* NaHgPO$_4$ in No. 63, Si$_\text{P}$ center, on 1 of 4 sublattice sites: HSE06 theoretical width of the largest electronic gap close to E$_F$ 2.003 eV, theoretical energy separation between the highest filled and lowest empty states 0.760 eV, cell spin magnetic moment 1 μ_B, largest on-site spin moment 0.395 μ_B
* Ga$_3$BNP$_3$ in No. 38, neutral Ga$_\text{B}$ center, 48-atom supercell, referenced to the pure elements: r²SCAN formation enthalpy -0.04 eV
* MgZn$_3$W$_4$O$_{16}$ in No. 3, N$_\text{O}$ center (site 8 of 8), on 1 of 32 sublattice sites: PBEsol substitutional energy 4.87 eV
* BaCaZn in No. 123, Sr$_\text{Ba}$ center, 12.5% Sr doping: LDA DOS near E$_F$ (about ±0.4 eV) 0.841 states/eV per atom
* BaCa$_3$Pd in No. 194: vdW-DF2 (remark: doubtful: it includes the strain energy of another functional's geometry) formation enthalpy -0.38 eV/atom
* MgYRh in No. 189: TASK DOS near E$_F$ (about ±0.2 eV) 0.475 states/eV per atom
* La$_5$GeSe$_4$ in No. 87, neutral Se$_\text{i}$ center, 30-atom supercell, referenced to the pure elements: HSE06 (remark: doubtful: it includes the strain energy of another functional's geometry) formation enthalpy 0.40 eV
* Al$_3$PAsSb in No. 20, Ga$_\text{Al}$ center (next to 2 P and 2 Sb), on 1 of 12 sublattice sites: PET-MAD-S 1.6 (machine-learned potential) substitutional energy 0.23 eV
* YBiSb$_4$O$_8$BrCl in No. 107: r²SCAN formation enthalpy -1.78 eV/atom
* YInSe$_3$ in No. 161: PBEsol harmonic average of the effective mass of holes over crystal directions 0.619 m0, VRH shear modulus G 15.27 GPa, E$_{Hill}$ 42.36 GPa, elastic modulus C$_{11}$ 91.78 GPa, elastic modulus C$_{12}$ 60.56 GPa
* alpha-dicobalt silicide: PBEsol+DMFT max. long-lived d moment (PM state) 0.266 μ_B, max. d-shell μ$_{inst}$ 1.397 μ_B
* Cu$_2$HfSe$_3$ in No. 11, 2D form, 2 layers thick: HISS+SOC theoretical band gap 1.43 eV
* BaCoAuP in P4/nmm, (100) surface, 7.6 Å film: LDA DOS near E$_F$ (about ±0.2 eV) 0.511 states/eV per atom, largest on-site spin moment 0.000 μ_B
* tellurium trioxide in No. 12: N12-SX theoretical band gap 4.22 eV [lab value: TeO3 (VF3-type rhombohedral (phase I, beta-TeO3), R-3c): band gap 3.25 eV (powder)]
* calcium metavanadate in No. 12, Ti$_\text{V}$ center, on 1 of 6 sublattice sites: GAM (remark: doubtful: it includes the strain energy of another functional's geometry) substitutional energy 0.54 eV
* Cd$_4$S$_3$Se in No. 115: r²SCAN length of lattice vector a 4.204 Å, c 11.87 Å
* CsRbCdHgSb$_2$ in No. 156, Ga$_\text{Hg}$ center, on 1 of 4 sublattice sites: PBEsol (remark: doubtful: the moment doesn't fit the electron count, so bands are partly filled on this k-mesh) cell spin magnetic moment 0.550 μ_B, largest on-site spin moment 0.073 μ_B
* Mg$_2$MnCl$_6$ in No. 12, 2D form, 1L: HSE06 E$_{vac}$ − E$_{CBM}$ 2.90 eV
* PtNi$_5$ in No. 123, (101) surface, 12.5 Å thin film: mBEEF DOS near E$_F$ (about ±0.2 eV) 0.659 states/eV per atom, spin polarization near E$_F$ -46.33 %, largest on-site spin moment 1.039 μ_B
* LaYNi$_2$Ge$_4$ in No. 38: PBEsol atomic volume 18.0 Å^3/atom
* Ti$_2$FeAl$_3$ in No. 194, (10$\bar{1}$0) surface, 13.1 Å thin film: r²SCAN DOS near E$_F$ (about ±0.2 eV) 0.641 states/eV per atom, spin polarization near E$_F$ -6.49 %, largest on-site spin moment 1.994 μ_B
* rock salt scandium monoselenide in No. 225, Lu$_\text{Sc}$ center, on 1 of 16 sublattice sites: LDA (remark: doubtful: it includes the strain energy of another functional's geometry) substitutional energy 0.12 eV
* Ca$_2$CuN$_2$ in No. 139, neutral V$_\text{Ca}$ center, 25-atom supercell: PBEsol DOS near E$_F$ (about ±0.4 eV) 0.658 states/eV per atom
* Al2PAs in C2/m, neutral As vacancy, 32-atom cell: PBEsol DOS near E$_F$ (about ±0.4 eV) 0.161 states/eV per atom